Computed values

crystal & symmetry & theory & remark & volume [Å³ per atom] & observed \\
\hline
tetragonal Mo$_{2}$CoNi$_{4}$Cu & P4/mmm & PBEsol & - & 11.7 & - \\
cubic Nb$_{12}$Cu$_{3}$Pb & Fm$\bar{3}$ & PET-MAD-S 1.6 (machine-learned potential) & - & 17.4 & - \\
triclinic LiC$_{2}$HO$_{2}$ & P$\bar{1}$ & optB88-vdW & - & 9.8 & volume 9.79 Å³/atom (120 K, diffraction) \\
hexagonal LaScMn$_{6}$Rh$_{6}$P$_{8}$ & P$\bar{6}$m2 & PET-OMat-S (machine-learned potential) & - & 13.7 & - \\
CaHf3N & R-3m & PBEsol & - & 18.7 & - \\
Co₆Ir₆WMoTa₂ & No. 44 & MACE-MPA-0 (machine-learned potential) & - & 13.6 & - \\
monoclinic Ge$_{3}$As$_{2}$P & C2/m & r2SCAN+D3(BJ) & - & 22.7 & - \\
monoclinic Fr$_{4}$Na$_{3}$AgS$_{4}$ & C2/m & r²SCAN & - & 36.5 & - \\
Rh₈InGaAl₆ & #139 & PET-MAD-S 1.6 (machine-learned potential) & - & 13.7 & - \\
cubic MgO$_{2}$ & Pa$\bar{3}$ & PET-MAD-S 1.6 (machine-learned potential) & - & 9.4 & - \\
tetragonal Y$_{3}$Pd$_{2}$Al & P4/mmm & PET-OMAD-S (machine-learned potential) & - & 21.5 & - \\
monoclinic Sb$_{3}$Te$_{2}$ & C2/m & PET-MAD-S 1.6 (machine-learned potential) & doubtful & 31.5 & - \\
Nb3Mo2CrC6 & C2/m & PET-OMat-S (machine-learned potential) & - & 10.9 & - \\
Ti4AuC2Sb & P-6m2 & PBEsol & - & 14.0 & - \\
cubic ordered Nb$_{3}$In$_{0.5}$Ga$_{0.5}$ & Pm$\bar{3}$ & r²SCAN & - & 17.9 & - \\
trigonal Ti$_{6}$N$_{2}$O & P$\bar{3}$1m & SevenNet-l3i5 (machine-learned potential) & - & 12.6 & - \\